First-principles data

According to PBEsol, Sr2VS4 in I4/mmm has a cell volume per atom of 21.8 Å^3/atom.

According to r²SCAN, Ti<sub>2</sub>BiSb<sub>3</sub> in Fmm2 has a cell volume per atom of 22.3 Å^3/atom.

According to r²SCAN, Ir5Au in Cmmm has a cell volume per atom of 14.8 Å^3/atom.

According to rVV10, ordered CdPb<sub>2</sub>I<sub>5.5</sub>Br<sub>0.5</sub> in Pm has a cell volume per atom of 39.9 Å^3/atom.

According to PET-OMat-S (machine-learned potential), Ti<sub>3</sub>Cu<sub>2</sub>AgS<sub>8</sub> in R-3m has a cell volume per atom of 18.5 Å^3/atom.

At the r²SCAN level, CdTi<sub>2</sub>C in R-3m shows a cell volume per atom of 14.9 Å^3/atom.

At the HSE06 level, Nb4Mn in I4/m shows a cell volume per atom of 16.4 Å^3/atom.

At the PET-MAD-S 1.6+D3(BJ) (machine-learned potential) level, Cu<sub>2</sub>ZnSnSSe<sub>3</sub> in P1 (uniaxial strain ∥ [001]: -1.5%) shows a cell volume per atom of 21.8 Å^3/atom.

Experiment gives unstrained BiVO4 (I41/amd) a volume of 14.63 Å³/atom (diffraction). At the HSE06 level, dreyerite (BiVO<sub>4</sub>) (biaxially strained by +0.8% in the (100) plane) shows a cell volume per atom of 14.4 Å^3/atom.

According to EAM (force field), L21 TaCo<sub>2</sub>Al (biaxially strained by -2% in the (110) plane) has a cell volume per atom of 13.5 Å^3/atom.

According to PBEsol, HfZr<sub>2</sub>Ag in P4/mmm (biaxially strained by +2% in the (110) plane) has a cell volume per atom of 20.9 Å^3/atom.

At the LDA level, NbZn<sub>2</sub>Co in P4/mmm shows a cell volume per atom of 13.2 Å^3/atom.

In experiments on C16H8N2 (P-1) at ambient pressure, the volume is 10.38 Å³/atom (103 K, diffraction). According to rVV10, C<sub>16</sub>H<sub>8</sub>N<sub>2</sub> in P-1 (external pressure of 4 GPa) has a cell volume per atom of 8.6 Å^3/atom.

Experimentally, BaTiO3 (R3m) has a volume of 12.84 Å³/atom (diffraction). According to SevenNet-l3i5 (machine-learned potential), rhombohedral BaTiO3 in R3m has a cell volume per atom of 13.6 Å^3/atom.

According to r²SCAN, Au<sub>2</sub>HgSiSSe<sub>3</sub> in Cm has a cell volume per atom of 25.4 Å^3/atom.

At the PBEsol level, ordered Sr<sub>1.5</sub>Ca<sub>1.5</sub>Ge<sub>5</sub> in C2 shows a cell volume per atom of 23.4 Å^3/atom.